NiScSi in Pnma by r2SCAN -> bulk modulus 143 GPa
Fe2BiKO5 in P3 by r2SCAN+U -> calculated min. direct gap 2.27 eV [expt.: Fe2BiKO5 (orthorhombic, brownmillerite family, Pna21): band gap 1.59 eV (direct)]
ReVF6 in R3 by r2SCAN+U -> cell volume per atom 13 Å^3/atom
Ru2SrO6 in P-31m by r2SCAN+rVV10 -> largest local moment 1.40 μB, saturation magnetization 0.00 T, FM stabilisation energy against the most favourable competing order -209 meV per magnetic atom [expt.: ordered moment 1.3 μB (for Ru)]
YRb3F6 in P21/c by r2SCAN -> heat of formation -3.6 eV/atom
Be3Co in I4/mmm by r2SCAN -> largest local moment 1.07 μB, saturation magnetization 0.35 T, magnitude of the spin polarization at the Fermi level 99 %, FM stabilisation energy against the most favourable competing order 13 meV per magnetic atom
Pd2NiHf6 in I4/mcm by PBE -> magnetization M 0.0 μB/atom
BiAuSr in P63mc by r2SCAN -> magnetization M 0.0 μB/atom
PbMnO3 in Pnma by r2SCAN+U -> magnetization M 0.6 μB/atom
Na4FeO2F3 in P3m1 by r2SCAN+U -> density 3.48 g/cm3, formation energy with respect to competing phases 27 meV/atom
NbBiO4 in Pnna by HSE06 -> calculated band gap 4.3 eV [expt.: optical gap 3.08 eV (at an unstated temperature, by diffuse reflectance, on a polycrystal)]
Mn2LaSi2 in I4/mmm by r2SCAN -> heat of formation -0.6 eV/atom
Al3PdTb2 in Pmna by PBE -> density 7.05 g/cm3, density of states at the Fermi energy 0.67 per eV per atom
MoOCl3 in P42nm by r2SCAN+rVV10 (remark: the magnetic order is undecided) -> largest local moment 0.37 μB, saturation magnetization 0.00 T, FM stabilisation energy against the most favourable competing order 0.0 meV per magnetic atom
Pb3SiO5 in P-1 by PBE -> cell volume per atom 19 Å^3/atom
Rh4LaLiB4 in F222 by PBE -> cell volume per atom 14 Å^3/atom
rhombohedral UCaO4 by PBE -> cell volume per atom 13 Å^3/atom
AuGd in Cmcm by r2SCAN -> heat of formation -0.8 eV/atom
YCa2N2 in R-3m by r2SCAN -> density 3.25 g/cm3, formation energy with respect to competing phases 19 meV/atom, atomization energy per atom 4.88 eV/atom, density of states at the Fermi energy 0.14 per eV per atom
SnOs5Nb2B2 in P4/mbm by PBE -> density 15.27 g/cm3, formation energy with respect to competing phases 111 meV/atom, atomization energy per atom 7.38 eV/atom, density of states at the Fermi energy 0.45 per eV per atom
TlGaCl4 in I41/a by PBE -> magnetization M 0.0 μB/atom
SnBaK2Te4 in I-42m by r2SCAN+rVV10 -> shear modulus 6 GPa, elastic modulus 16 GPa
Bi2CoMnO6 in R3 by HSE06 -> magnetization M 0.6 μB/atom
CrMn2BrCl5 in P1 by r2SCAN+U+rVV10 (remark: the magnetic order is undecided) -> magnetization M 0.0 μB/atom